Simulation summary

When titanium tantalum niobium sulfide (TiTa<sub>2</sub>NbS<sub>8</sub>) [P2/m] is calculated with r2SCAN+D3(BJ), the incompressibility is 48 GPa.
When barium strontium silver antimonide (BaSrAg<sub>2</sub>Sb<sub>2</sub>) [P-3m1] is calculated with PET-MAD-S 1.6 (machine-learned potential), the ΔH<sub>f</sub> is -0.9 eV per atom.
When manganese ruthenium rhodium germanide (MnRuRhGe) [F-43m] is calculated with LDA, the magnetization M is 1.0 μB per atom.
We ran LDA on FePt2Ni [P4/mmm] (+4.5% shear strain between [110] and [001]) and found that its theoretical band-gap energy is 0.0 eV.
When AlIn<sub>3</sub>P<sub>2</sub>Sb<sub>2</sub> [Cm] is calculated with PET-MAD-S 1.6+D3(BJ) (machine-learned potential), the Debye temperature from elastic wave velocities is 255.3 K.
When MgMn<sub>2</sub>O<sub>4</sub> (magnesium manganite) [Cmcm] is calculated with PBEsol, the atomic volume is 9 Å^3/atom. Experiment gives MgMn2O4 (I41/amd) a volume of 10.88 Å³/atom (diffraction).
We ran BEEF-vdW on Sr<sub>2</sub>FeWO<sub>6</sub> (strontium iron tungstate) [Fm-3m] (spins alternating (111) planes) and found that its atomic volume is 13 Å^3/atom. In experiments on Sr2FeWO6 (P21/c), the volume is 12.57 Å³/atom (diffraction).
We ran r2SCAN+D4 on AsS<sub>2</sub> [R-3m] (remark: doubtful: it includes the strain energy of another functional's geometry) and found that its ΔH<sub>f</sub> is 0.0 eV per atom.
We ran PBEsol on aluminum indium bismuth selenide (AlInBi<sub>4</sub>Se<sub>8</sub>) [P2/m] (+2% uniaxial strain along [100], other dimensions held) (remark: doubtful: it relaxed to a cell whose proportions differ from the given one's by over 8%) and found that its mean density of states in a window of roughly ±0.4 eV centred on E<sub>F</sub> is 0.396 states/eV per atom, its E<sub>strain</sub> is 2.615 meV atom⁻¹ and its σ<sub>uniaxial</sub> (tensile > 0) is 1.590 GPa.
When BaFGaGe [P4/nmm] is calculated with PET-MAD-S 1.6 (machine-learned potential), the elastic stiffness c44 is 16.21 GPa, the ν (Hill average) is 0.315, the longitudinal sound speed in the polycrystalline material is 3.532 km/s, the aggregate shear-wave velocity V<sub>S</sub> is 1.835 km/s and the Debye temperature from elastic wave velocities is 217.4 K.
We ran MACE-MPA-0 (machine-learned potential) on barium thallium oxide (Ba<sub>2</sub>Tl<sub>2</sub>O<sub>5</sub>) [Ima2] and found that its lowest zone-centre optic mode frequency (negative when imaginary) is 54.70 1/cm.
We ran PET-MAD-S 1.6 (machine-learned potential) on yttrium silver selenide (YAgSe<sub>2</sub>) [C2/m] (+1.5% biaxial strain in the (100) plane) and found that its atomic volume is 27 Å^3/atom.